Computed values

Q: What does HSE06 give for KCs5As2 (P-6m2, #187)?
A: The theoretical band gap is 0.29 eV.

Q: What does HSEsol give for Sn3AsO4F3 (R3, #146)?
A: The theoretical band gap is 4.21 eV.

Task: estimate the GW (G0W0 from PBE) result for CuPt-ordered Ga2PAs (R3m) (at 1 GPa).
Answer: theoretical band gap 1.87 eV
When GaP0.5As0.5 (alloy, F-43m) at ambient pressure is measured, the band gap is 2.05 eV.

Q: What does HSE06 give for Co7Cr3 (C2/m, #12) (constrained to the Cr3Ir7 lattice)?
A: The theoretical band gap is 0.00 eV.

Q: What does B3PW91 give for Ga3InP2Sb2 (Cmm2, #35) (uniaxial strain ε = -3% along [100]) (remark: doubtful: the gap is so narrow that the bands may be crossed or inverted)?
A: The theoretical band gap is 0.09 eV.

Q: What does WC give for HZO (Cmmm, #65)?
A: The theoretical band gap is 3.64 eV.

Task: estimate the GGA-PBEsol result for fcc platinum (uniaxial strain ε = -3.6% along [001]).
Answer: theoretical band gap 0.00 eV
As measured, unstrained Pt (Fm-3m) has a band gap of 0 eV (a metal, no gap).

Q: What does HSE12s give for Sn2Al2AgLiSe8 (Imm2, #44) ([001] axis strained by +1.5%, remaining dimensions unchanged)?
A: The theoretical band gap is 0.81 eV.

Q: What does HSE06 give for nickel monosilicide (Pmmn, #59) (+5.4% shear, axes [010] and [100])?
A: The theoretical band gap is 0.00 eV.
In the lab, unstrained NiSi (Pnma) shows a band gap of 0 eV (metallic, no gap).

Q: What does HSE06 give for Sn2SeSO10 (C2) (at 3 GPa)?
A: The theoretical band gap is 4.47 eV.

Q: What does DD-RSH-CAM give for rhombohedral aluminum carbide?
A: The theoretical band gap is 2.31 eV.
Measurements on it find a band gap of 3.0 eV (approximate value).

Task: estimate the r²SCAN+D3(BJ)-ATM result for NaH6PO6 (P212121) (at 7.5 GPa).
Answer: theoretical band gap 6.72 eV

Task: estimate the RS-DDH result for lanthanum zirconate (Fd-3m, #227) (+2.4% biaxial strain parallel to (111)).
Answer: theoretical band gap 6.12 eV

Q: What does HSE06 give for PbGe9 (I-4m2)?
A: The theoretical band gap is 0.00 eV.

Task: estimate the LDA result for ZrNb2GeO8 (I-42m, #121).
Answer: theoretical band gap 0.00 eV

Q: What does GGA-PBEsol give for Al2Ga2N3P (Cm, #8) (uniaxial strain ε = +2% along [001])?
A: The theoretical band gap is 0.00 eV.

Task: estimate the HSE06 result for CoMnF6 (R-3).
Answer: theoretical band gap 2.11 eV

Q: What does HSE06 give for In5N2Sb3 (Imm2, #44) (constrained to the In5N2As3 lattice)?
A: The theoretical band gap is 0.00 eV.

Q: What does HSE06+D3 give for Ga3In5Se7S (P3m1, #156) (ε_biax = +2.4% in the (0001) plane, all other strains zero)?
A: The theoretical band gap is 0.95 eV.

Task: estimate the HSE06+D3(BJ) result for LaCuGeI (R-3m).
Answer: theoretical band gap 0.00 eV

Q: What does r²SCAN give for Sn6S5 (C2/m, #12)?
A: The theoretical band gap is 0.00 eV.

Task: estimate the GW (G0W0 from PBEsol) result for LaMg2Li (Fm-3m, #225).
Answer: theoretical band gap 0.00 eV

Task: estimate the HSE06 result for HgCd6S3Te4 (R3m, #160).
Answer: theoretical band gap 0.50 eV

Q: What does r²SCAN give for Ni5Co5Fe2 (C2/m, #12)?
A: The theoretical band gap is 0.00 eV.

Q: What does HSE06 give for KBrI6 (R-3m) (remark: doubtful: the step to a band edge, which was taken from another method's bands, may not hold here)?
A: The theoretical band gap is 1.79 eV.

Q: What does LDA give for MgCaSr2Cl8 (Cmmm, #65)?
A: The theoretical band gap is 4.42 eV.

Q: What does HSE12s give for Hf4WN4 (I4/m)?
A: The theoretical band gap is 0.00 eV.

Q: What does HSEsol give for xenon (Fm-3m, #225)?
A: The theoretical band gap is 7.32 eV.
In experiments on Xe (solid, Fm-3m), the band gap is 9.3 eV (55 K).

Task: estimate the HSE06 result for TiRhCu2Ni2 (Imm2).
Answer: theoretical band gap 0.00 eV

Q: What does HSE06 give for lutetium sulfide (Pnma, #62) (uniaxial strain ε = +2% along [001])?
A: The theoretical band gap is 1.58 eV.
As measured, unstrained Lu2S3 (R-3c) has a band gap of 3.2 eV.

Q: What does rev-vdW-DF2 give for Zr2HfS3Te3 (Cm, #8) (at 1.5 gigapascals)?
A: The theoretical band gap is 0.00 eV.

Task: estimate the LDA result for MgSnPbTe3 (Imm2, #44) (+3% biaxial strain parallel to (100)).
Answer: theoretical band gap 0.00 eV